Task: estimate the PET-OMat-S (machine-learned potential) result for Co1 Ni1 Ru1 Si6 (#44).
Answer: ΔH_f -0.38 eV atom⁻¹

Task: estimate the GGA-PBE result for Sr2Bi2O5 (P21/c).
Answer: ΔH_f -1.96 eV atom⁻¹

Q: What does PW91 give for Co1 Ir1 Nb1 Ru1 (#47) (remark: doubtful: it includes the strain energy of another functional's geometry)?
A: The ΔH_f is -0.32 eV atom⁻¹.

Q: What does r2SCAN meta-GGA give for O4 V1 W1 (#119)?
A: The ΔH_f is -2.25 eV atom⁻¹.

Task: estimate the MACE-MPA-0 (machine-learned potential) result for Pt1 S2 Se2 Zr1 (#12) (remark: doubtful: it includes the strain energy of another functional's geometry).
Answer: ΔH_f -0.78 eV atom⁻¹

Q: What does GGA-PBEsol give for C1 Si1 (#187) (remark: doubtful: it includes the strain energy of another functional's geometry)?
A: The ΔH_f is 0.29 eV atom⁻¹.
In experiments on C1 Si1 (3C, F-43m), the formation enthalpy is -62.7 kJ/mol (298 K).

Q: What does PET-OMat-S (machine-learned potential) give for Al2 Ga2 N3 P1 (#156)?
A: The ΔH_f is -0.70 eV atom⁻¹.

Q: What does SevenNet-0 (machine-learned potential) give for Ga1 In1 Te3 (#194)?
A: The ΔH_f is -0.20 eV atom⁻¹.

Task: estimate the r2SCAN meta-GGA result for As1 Ga2 Sb1 (#156).
Answer: ΔH_f -0.29 eV atom⁻¹

Q: What does PBE+U give for In1 Mn3 O8 Zn2 (#166)?
A: The ΔH_f is -1.90 eV atom⁻¹.

Task: estimate the optB88-vdW result for Nb1 Sb1 Te4 (#187) (remark: doubtful: it includes the strain energy of another functional's geometry).
Answer: ΔH_f -0.08 eV atom⁻¹

Task: estimate the DFT-LDA result for Ga1 N1 (#187).
Answer: ΔH_f 0.14 eV atom⁻¹
In experiments on Ga1 N1 (P63mc), the formation enthalpy is -130 kJ/mol (a quantity whose measured values have been debated).

Task: estimate the SevenNet-l3i5 (machine-learned potential) result for B2 Co1 Mn1 (#119).
Answer: ΔH_f -0.42 eV atom⁻¹

Task: estimate the PBE+D3(BJ) result for As1 Au1 Br1 P1 (#160).
Answer: ΔH_f 0.05 eV atom⁻¹

Q: What does GGA-PBEsol give for Ag1 Co2 Rh1 (#156)?
A: The ΔH_f is 0.19 eV atom⁻¹.

Task: estimate the GGA-PBE result for Au2 Ga2 S3 Se1 (#6).
Answer: ΔH_f -0.18 eV atom⁻¹